crystal & symmetry & case & observed & functional & remark & result \\
\hline
VMo3S2Se6 & P3m1 & - & - & r2SCAN+D3(BJ) & - & largest spin moment on one atom 1.061 μB \\
Sr2MnSnO6 & I4/m & -1.2% (001) biaxial strain & - & r2SCAN+rVV10 & - & largest spin moment on one atom 2.595 μB; energy relative to the unstrained cell 3.624 meV/atom; mean in-plane stress, positive in tension -4.107 GPa \\
VInPF6 & P3 & - & - & TASK & - & largest spin moment on one atom 2.771 μB \\
Cu2SnGeO6 & Pmm2 & - & - & PBEsol & not the ground state & largest spin moment on one atom 0.680 μB \\
Li2MnSnSe4 & I-4 & +3% biaxial (001) strain at constant perpendicular cell length & - & SCAN & - & largest spin moment on one atom 4.416 μB \\
K2NiF4-type Rb2MnF4 & - & - & - & HSE06 & doubtful: two programs disagree under PBEsol & largest spin moment on one atom 4.445 μB \\
ilmenite-type NiTiO3 & - & uniaxial strain ε = -1.5% along [0001] & unstrained NiTiO3 (trigonal, R-3): ordered moment = 2.2 μB (for Ni, 4.2 K) & rVV10+U+SOC & not the ground state & largest spin moment on one atom 1.763 μB; largest orbital moment on one atom, in size 0.143 μB \\
SrRuTeO6 & P312 & at 5 gigapascals & - & HSE06 & - & largest spin moment on one atom 1.324 μB \\
TmSc2O4I & P4/mmm & - & - & HSE06 & - & largest spin moment on one atom 1.974 μB \\
Fr2MoOI5 & I4mm & uniaxial strain ε = -1.5% along [110] & - & HSE06 & not the ground state & largest spin moment on one atom 0.473 μB; energy relative to the unstrained cell 0.237 meV/atom; uniaxial stress, positive in tension -0.115 GPa \\
brannerite-type CuV2O6 & C2/m & - & CuV2O6 (triclinic, P-1): ordered moment = 0.72 μB (for Cu, 0 K, powder neutron diffraction with NMR extrapolation) & r2SCAN & - & largest spin moment on one atom 0.680 μB \\
Cu2MnSiSe4 & I-42m & - & - & HSE06 & - & largest spin moment on one atom 4.561 μB \\